Cl3MoO [C2], neutral oxygen vacancy (V(O)), 30-atom cell | HSE (remark: doubtful) | theoretical maximum bandgap in the neighbourhood of the Fermi energy: 1.249 eV
LaLuO3 [R-3] | OFR2 | atomic volume: 15 Å^3/atom
NiS2 [P2_1/c], atomically thin sheet, 2 layers | HSE | theoretical band gap Eg: 1.9 eV; vs measured: bulk NiS2 (vaesite, Pa-3): band gap = 0.27 eV (300 K, approximate value)
EuPdP [P63/mmc], (11-20) surface, 8.2 Å film | r²SCAN | magnetic moment per atom: 2.2 μB/atom
Ge4Pd3PtZr4 [Pm] | optB88-vdW (remark: doubtful: it includes the strain energy of another functional's geometry) | ΔEf: -0.9 eV/atom
InNi6V [P4/mmm], neutral interstitial nitrogen (N(i)), 32-atom cell, from the pure elements | HSE (remark: doubtful: it includes the strain energy of another functional's geometry) | E_form: 0.4 eV
9R-BaO3Ru, arsenic replacing oxygen (As(O)) (site 1 of 2), 1 in 18 | WC | N(E) within ~0.4 eV of EF: 0.606 states/eV per atom
GeI6Mn2 [P-31m], atomically thin sheet, 2 layers | HSEsol (remark: not the ground state) | largest local spin magnetic moment μ_spin: 4.534 Bohr magnetons
GeHgSe [P2_1/m], (010) surface plane, 7.9 Å film | r²SCAN | electron affinity (EA): 4.1 eV
CoCrNiPt [Pmmm] | HISS (remark: doubtful) | B0: 135 GPa
VNbO4 [C2/m], (110) surface, 11.0 Å film | r²SCAN | γ_surf: 0.9 J m-2
PbCd3Se2Te2 [Cm], Sb substituting for Se (4-fold site), 1 in 8 | r²SCAN | theoretical energy separation between the highest filled and lowest empty states: 0.000 eV
In5Rh [Pmma], thallium replacing indium (Tl(In)) (site 2 of 4), 1 in 20 | r²SCAN | substitution energy E_sub: 0.1 eV
GeSnSr2Zn2 [P-6m2], silicon replacing germanium (Si(Ge)), 1 in 4 | GGA-PBEsol | N(E) within ~0.4 eV of EF: 0.314 states/eV per atom
SnGe4C [I-4m2] | r²SCAN | ΔEf: 0.5 eV/atom
Y6PbGeC2 [Fm-3m] | SCAN (remark: doubtful: it includes the strain energy of another functional's geometry) | excess enthalpy over a mechanical mixture of Pm-3m Y3GeC and Pm-3m Y3PbC: 5.025 meV per atom
tetragonal IrV, niobium replacing iridium (Nb(Ir)), 1 in 16 | PET-OMat-S (machine-learned potential) | substitution energy E_sub: 1.2 eV
Al5Ni4Ru [C2/m] | GGA-PBEsol | B0: 181 GPa
AuCu4Si [C2/m], neutral silicon-on-gold antisite defect (Si(Au)), 24-atom cell | HSE | N(E) within ~0.4 eV of EF: 0.249 states/eV per atom
BiSc3Te2 [I4/mmm], (110) surface plane, 5.8 Å film | HSEsol | N(E) within ~0.2 eV of EF: 0.594 states/eV per atom
B2 VRu [Pm-3m] | SevenNet-l3i5 (machine-learned potential) | atomic volume: 14 Å^3/atom; vs measured: volume = 13.50 Å³/atom (diffraction)
cubic CaO3Si perovskite, vanadium replacing silicon, 1 in 8 | HSE (remark: doubtful) | theoretical maximum bandgap in the neighbourhood of the Fermi energy: 2.822 eV
AlSiY, (110)-oriented slab, about 7 Å thick (on the ordered crystal's own axes) | SOGGA | work function Φ: 3.9 eV
zinc-blende BeS [F-43m], iridium replacing beryllium (Ir(Be)), 1 in 27 | rev-vdW-DF2 (remark: doubtful: it includes the strain energy of another functional's geometry) | substitution energy E_sub: 4.9 eV
InPRh2 [Pmmn], (100) surface plane, 3.5 Å film | HSE (remark: doubtful) | N(E) within ~0.2 eV of EF: 0.258 states/eV per atom
Ba3In2O9W [P-3m1] | GGA-PBEsol | theoretical maximum bandgap in the neighbourhood of the Fermi energy: 2.521 eV | theoretical energy separation between the highest filled and lowest empty states: 2.521 eV
F4K2Pd [C2/m], (110) surface plane, 15.0 Å film | MS1 | valence band maximum below the vacuum level: 4.5 eV
D019 Co3Mo [P6_3/mmc], indium replacing molybdenum (In(Mo)), 1 in 6 | r2SCAN-L | N(E) within ~0.4 eV of EF: 0.960 states/eV per atom | spin polarisation of the electronic states near the Fermi level: -15.38 % | total spin moment per cell: 8.536 Bohr magnetons | largest local spin magnetic moment μ_spin: 0.628 Bohr magnetons
NaCeSe2 [R-3m] | TASK | magnetic moment per atom: 0.3 μB/atom
Nb3Al2C [P4132], (001) surface, 3.5 Å film | DFT-LDA (remark: doubtful: it includes the strain energy of another functional's geometry) | γ_surf: 2.9 J m-2
Mg3ZnSi2O8 [P-3m1], In substituting for Si, 1 in 6 | r²SCAN (remark: doubtful) | substitution energy E_sub: 7.4 eV
MgMnSn4 [Fmmm], neutral manganese self-interstitial (Mn(i)), 24-atom cell | HISS | N(E) within ~0.4 eV of EF: 0.373 states/eV per atom | spin polarisation of the electronic states near the Fermi level: -1.07 % | total spin moment per cell: 4.132 Bohr magnetons | largest local spin magnetic moment μ_spin: 4.230 Bohr magnetons